AlCoO3 (R-3, rhombohedral), In substituting for Al, 1 in 8 by PET-OMAD-S (machine-learned potential) -> ΔE_sub 4.77 eV
ordered In0.75Ga0.25Se (Cm, monoclinic), 2D slab, 1 layer by LDA -> calculated lowest direct bandgap 1.600 eV
Al4NiPt3 (R3, rhombohedral), neutral H in an interstitial position, 32-atom cell by r2SCAN -> DOS near EF (about ±0.4 eV) 0.129 states/eV per atom
AlAs3Ga5P3 (Pm, monoclinic), neutral native As interstitial, 24-atom cell by PBEsol -> calculated largest Eg near the Fermi energy 0.300 eV, calculated HOMO-LUMO energy gap ΔEHL 0.000 eV
ordered NbAs0.5P0.5 (Imm2, orthorhombic), (010)-oriented surface, 3.4 Å film by PBE -> ionisation energy 4.80 eV
MnP-type GeNi, (010)-oriented surface, 7.0 Å film by PBE -> average nearest-neighbor distance 2.346 Å, z_max − z_min of the slab's atomic positions 5.241 Å, minimum interatomic distance 2.332 Å
S4TaZr (P2/m, monoclinic) by r2SCAN+rVV10 -> calculated bandgap energy 0.00 eV
Cd2Cl6Mg (P-31m, trigonal) by SevenNet-0+D3(BJ) (machine-learned potential) -> formation enthalpy -1.51 eV/atom
Ag2NaS4Sb (I-42m, tetragonal) by HSE06@PBE -> calculated lowest direct bandgap 1.647 eV
ordered CoI1.5Cl0.5, 2D slab by optB86b-vdW -> magnetic moment per atom 0.94 Bohr magnetons per atom
YInO3 (R3c), Ce substituting for In, 12.5% Ce by PBEsol (remark: doubtful: the moment doesn't fit the electron count, so bands are partly filled on this k-mesh) -> calculated largest Eg near the Fermi energy 2.684 eV, calculated HOMO-LUMO energy gap ΔEHL 0.000 eV [measured: undoped YInO3 (P63cm): band gap = 3.8 eV (powder, diffuse reflectance edge)]
ordered Sn0.125Ge0.25Si0.625 (Amm2, orthorhombic) by r2SCAN -> D_calc 3.749 g/cm³, average nearest-neighbor distance 2.400 Å, a 3.981 Å, b 7.975 Å, unit-cell edge length c 11.29 Å, mean separation ⟨d⟩ between germanium and its 4 closest neighbors 2.456 Å
Ge2N4Sn (Pm, monoclinic), neutral Ge vacancy (site 4 of 4), 28-atom cell by WC -> net spin magnetization integrated over the cell 4 μB, highest spin moment of any atom 0.823 μB
fcc Fe (Fm-3m), (001) surface, 3.5 Å film by PBE (remark: not the ground state) -> surface energy 2.22 J/m2 [measured: Fe (γ, Fm-3m): mean surface energy = 2.15 J/m² (high temperature, printed temperature unit doubtful)]
Bi2I2SSe (Pmc21, orthorhombic) by PET-MAD-S 1.6 (machine-learned potential) (remark: doubtful: the cell and its end members may not have kept one structure) -> formation energy referenced to the Pnma phases of BiSI and BiSeI 4.145 meV/atom
MoW6 (R-3, rhombohedral) by MACE-MPA-0 (machine-learned potential) (remark: without LO-TO splitting) -> ω_max(Γ) 222 cm-1
AlBP2 (C2/m, monoclinic), (100)-oriented surface, 11.8 Å film by r2SCAN -> E_vac − EF 5.34 eV
Ce2O3Y (P-3m1, trigonal), Lu substituting for Y, 1 in 4 by r2SCAN (remark: doubtful) -> DOS near EF (about ±0.4 eV) 1.119 states/eV per atom
MgSiN2 (R-3m), (11-20) surface, 8.5 Å film by HSE06@PBE -> calculated bandgap energy 3.65 eV [measured: bulk MgSiN2 (wurtzite-type superstructure, orthorhombic, Pna21): band gap = 5.6 eV (powder, X-ray absorption and emission spectroscopy)]
α-Zr (P63/mmc, hexagonal) by LAK -> DOS near EF (about ±0.4 eV) 0.852 states/eV per atom
SSeSn (P3m1, trigonal), 2D slab, 1 layer by r2SCAN (remark: doubtful) -> electron affinity 5.39 eV
Ga2InO6Sc (R3, rhombohedral) by PBEsol -> bulk modulus 195 GPa
AgIO4 (I-42m, tetragonal), (100)-oriented surface, 10.4 Å film by r2SCAN -> calculated lowest direct bandgap 0.687 eV
AgIr3 (Pm-3m, cubic) by PBEsol -> volume 14.6 Å^3/atom
Ta5W3 (Im-3m) by EAM (force field) -> volume 17.0 Å^3/atom
IrPtSi2 (P21/m, monoclinic), (010)-oriented surface, 3.6 Å film by r2SCAN (remark: doubtful: it includes the strain energy of another functional's geometry) -> surface energy 1.49 J/m2
C3Ta4 (R3m, rhombohedral), neutral Ta vacancy (site 4 of 4), 28-atom cell by PBE+rVV10L -> DOS near EF (about ±0.4 eV) 0.383 states/eV per atom
Ag2Au (P-3m1, trigonal), (10-11)-oriented surface, 4.8 Å film by revPBE -> calculated bandgap energy 0.00 eV
Ni2Pd (P-3m1, trigonal) by r2SCAN -> DOS near EF (about ±0.2 eV) 1.218 states/eV per atom, average electron speed at the Fermi level 3.083 10⁵ m/s, spin polarization near the Fermi level -74.23 %, highest spin moment of any atom 0.858 μB
PdPtTe4 (P21/c, monoclinic), (001)-oriented surface, 6.6 Å film by PBEsol -> calculated bandgap energy 0.23 eV
ordered ScGa0.5Al0.5O3 (R3, rhombohedral) by BLYP -> calculated largest Eg near the Fermi energy 4.472 eV, calculated HOMO-LUMO energy gap ΔEHL 4.472 eV
AlGa5S3Se3, 2D slab by r2SCAN (remark: doubtful) -> electron affinity 3.84 eV